Formula & Symmetry & System & Functional & Result & experimental value \\
\hline
LiZrIrGe & F$\bar{4}$3m & - & MS2 & hole mass (harmonic mean over directions) 0.632 m_e & - \\
In$_3$P$_2$ & P$\bar{3}$m1 & - & r²SCAN+SOC & volume 24.6 Å³/atom & - \\
AuCuGa2O4 & P-6m2 & at 4 GPa & DFT-PBEsol & volume 11.2 Å³/atom & - \\
ScIrGa$_2$ & Cmcm & - & DFT-HSE06 & density of states within about 0.2 eV of the Fermi level 0.457 states/eV per atom; shear modulus (Hill average) 39.49 GPa; Young's modulus (Hill average) 107.2 GPa; Poisson's ratio (Hill average) 0.358; longitudinal speed of sound in a polycrystal 4.384 km/s; transverse speed of sound in a polycrystal 2.063 km/s & - \\
double perovskite Ba2ScTaO6 & Fm-3m & - & PBEsol0+SOC & calculated band gap 5.32 eV & band gap 4.66 eV (powder, diffuse reflectance) \\
Ga4N3As & P3m1 & +3% biaxial strain in the (10-10) plane & DFT (LDA) & density of states within about 0.2 eV of the Fermi level 0.115 states/eV per atom & - \\
K$_2$Au$_2$Se$_3$S & Amm2 & - & SevenNet-0 (machine-learned potential) & shear modulus (Hill average) 5.79 GPa; Young's modulus (Hill average) 15.37 GPa; highest zone-centre vibration of the computed cell 253.4 cm⁻¹; energy of mixing from KAuSe2 and KAuS2 in the P4/mbm structure -0.596 meV/atom; Poisson's ratio (Hill average) 0.327; longitudinal speed of sound in a polycrystal 2.031 km/s & - \\
vanadium diantimonide & I4/mcm & -2% (110) biaxial strain & DFT-r2SCAN & strain normal to the (110) plane 1.099 % & - \\